DFT results

[r2SCAN] Ni2In-type Rb2S (P63/mmc): mean atomic volume = 33 Å3/atom; vs lab value: Rb2S (Fm-3m): volume 37.31 Å³/atom (diffraction)
[r2SCAN] monoclinic bismuth tungstate (C2/m, No. 12), (201̄)-oriented surface: ionisation energy = 6.8 eV
[r²SCAN+DMFT at 600 K with a fixed double counting, paramagnetic] orthorhombic CoTiP (Pnma, No. 62): PM-state E_gap (DMFT) = 0.0 eV, m*/m_band (DMFT) = 1.20, coefficient of the T-linear electronic heat capacity per formula unit in DMFT = 1.1 mJ/(mol K²), largest instantaneous local magnetic moment along one axis from DMFT = 1.59 Bohr magnetons, largest dynamically screened local magnetic moment along a single axis in the paramagnetic phase (DMFT) = 0.00 Bohr magnetons
[HSE06] monoclinic OsLuSr₂O₆ (P2₁/c, No. 14): net magnetization = 0.0 μB per atom
[r2SCAN] quadruple perovskite Fe₄Cu₃YO₁₂ (Im3̄, No. 204): net magnetization = 0.7 μB per atom
[AFQMC on the volume (with the RPA's size correction)] cubic silver hexafluorophosphate (Fm3̄m, No. 225): equilibrium volume V_0 from auxiliary-field QMC = 17.00 Å3/atom, AFQMC volume correction = 2.8 %
[r2SCAN] orthorhombic Ni₃Sc₄Si (Pmm2, No. 25): bulk modulus B_0 = 100 GPa
[r2SCAN] hexagonal Ta₅N₆ (P6₃/mcm, No. 193): bulk modulus B_0 = 309 GPa; vs lab value: bulk modulus 287 GPa (powder, synchrotron XRD in a diamond anvil cell to 41 GPa)
[the RPA on formation and cohesion (on r²SCAN's orbitals)] tetragonal palladium(II) oxide: RPA-calculated E_form = -0.56 eV per atom, RPA cohesive energy = 3.58 eV per atom; vs lab value: formation enthalpy -112 kJ/mol, cohesive energy 3.84 eV per atom (heats of formation)
[GW (G₀W₀@r²SCAN)] alpha-aluminum oxide, start: r²SCAN: theoretical bandgap energy = 9.6 eV; vs lab value: band gap 8.8 eV
[HSE06] MnRh2O4 (Fd-3m): theoretical bandgap energy = 2.8 eV
[r²SCAN+rVV10] Ba2IrO5 (Pnma): E_form = -2.1 eV per atom
[rev-vdW-DF2] tetragonal BiGa₂Sb (I4̄2d, No. 122) (remark: with spin-orbit coupling): E_hull (compound itself excluded from the hull) = 39 meV/atom
[r2SCAN] orthorhombic GaNiLa (Pnma, No. 62): E_form = -0.6 eV per atom
[r2SCAN] Mn2FeTaO6 (R3), (01-15) surface (remark: may be polar): surface energy = 1.2 J/m2
[r2SCAN] LuThSe2 (R-3m): E_form = -1.8 eV per atom